OFR2 predicts that Ca₂GeSe₃ [P3̄m1, no. 164] has a volume of 24.3 Å³ per atom.
optB88-vdW predicts that InS [Pnnm] (+1% biaxial strain in the (100) plane) has a volume of 24.6 Å³ per atom. Measurements on unstrained InS (Pnnm) find a volume of 23.29 Å³/atom (diffraction).
PBEsol gives AlMoTaTi [Cmm2, no. 35] a volume of 16.1 Å³ per atom.
r2SCAN gives Sn₃Si₂ [Imm2, no. 44] (+0.5% uniaxial strain along [010]) a volume of 28.7 Å³ per atom.
HSE03 gives rock-salt TiC [Fm3̄m, no. 225] (-1.5% uniaxial strain along [001]) a volume of 9.9 Å³ per atom. In the lab, unstrained TiC (Fm-3m) shows a volume of 10.13 Å³/atom (diffraction).
PBEsol gives CuZr₂As₄ [P4̄m2, no. 115] a volume of 18.0 Å³ per atom.
PBEsol predicts that Cu₃AgIr [Cm, no. 8] (+3.6% biaxial strain in the (001) plane) has a volume of 13.7 Å³ per atom.
r2SCAN gives Ag₄RuTi₃ [P4/mmm, no. 123] a volume of 16.3 Å³ per atom.
HSE12 gives MoN [Pnma] a volume of 9.8 Å³ per atom. Experiment gives MoN (P63mc) a volume of 10.01 Å³/atom (diffraction).
PBEsol gives MgCdZn2O4 [I-4m2] (+3% biaxial strain in the (001) plane) a volume of 11.0 Å³ per atom.
r2SCAN+D3(BJ)-ATM predicts that rhombohedral ZnIn2S4 [R3m] (+1% biaxial strain in the (0001) plane) has a volume of 23.0 Å³ per atom. When unstrained ZnIn2S4 (R3m) is measured, the volume is 22.65 Å³/atom (diffraction).
HSE06 predicts that Ti2InB2 [Cmmm] has a volume of 12.5 Å³ per atom.
PBEsol gives SnSc [Cmcm, no. 63] a volume of 23.0 Å³ per atom.
HSE03 gives In₃V₄ [P6/mmm, no. 191] (remark: not the ground state; doubtful) a volume of 17.4 Å³ per atom.
MACE-MPA-0 (machine-learned potential) predicts that VHfTa₂N₄ [P4mm, no. 99] has a volume of 10.6 Å³ per atom.
r2SCAN gives Al₃BP₄ [P4̄m2, no. 115] a volume of 18.2 Å³ per atom.
PBEsol gives KYO2 [P63/mmc] a volume of 15.7 Å³ per atom.
PBEsol+D3 gives GaB₂N₂P [I4̄m2, no. 119] (-1.2% biaxial strain in the (001) plane) a volume of 9.4 Å³ per atom.
LDA gives scheelite-type WCaO₄ a volume of 12.2 Å³ per atom. As measured, WCaO4 (I41/a) has a volume of 13.02 Å³/atom (298 K, diffraction).
rMS-RPBEl predicts that CdAuCs₂I [P4/nmm, no. 129] (at 2 GPa) has a volume of 41.9 Å³ per atom.
MACE-MPA-0+D3(BJ) (machine-learned potential) predicts that CaH₄O₂Br₂ [C2/m, no. 12] has a volume of 18.8 Å³ per atom.
rMS-RPBEl gives Al₂O₃ [R3m, no. 160] a volume of 9.3 Å³ per atom. In experiments on Al2O3 (R-3c), the volume is 8.50 Å³/atom (diffraction).
SevenNet-l3i5 (machine-learned potential) gives ZnNi₂Sc₃ [P4/mmm, no. 123] a volume of 17.0 Å³ per atom.
rev-vdW-DF2 predicts that SnHfS₄ [P3̄m1, no. 164] (+0.5% biaxial strain in the (0001) plane) has a volume of 22.8 Å³ per atom.
HSE06 gives AuCuVNb₂ [I4mm, no. 107] a volume of 15.6 Å³ per atom.
PBEsol predicts that GeSi2 [P-3m1] (-0.5% biaxial strain in the (0001) plane) has a volume of 20.7 Å³ per atom.
PBEsol predicts that Cu₂BeGeTe₃Se [P1, no. 1] has a volume of 23.6 Å³ per atom.
HSE06 gives SnIn₂CaO₆ [R3, no. 146] (at 3 GPa) a volume of 12.7 Å³ per atom.
SevenNet-l3i5 (machine-learned potential) gives PbO2 [I41/amd] a volume of 16.8 Å³ per atom. Experimentally, PbO2 (P42/mnm) has a volume of 13.88 Å³/atom (diffraction).
r2SCAN gives GaAl3PAs3 [Amm2] (+3% biaxial strain in the (001) plane) a volume of 22.9 Å³ per atom.
PBEsol gives Sn₅Si₂C [P3m1, no. 156] a volume of 25.8 Å³ per atom.
r2SCAN predicts that AlCuHf [Immm, no. 71] has a volume of 16.3 Å³ per atom.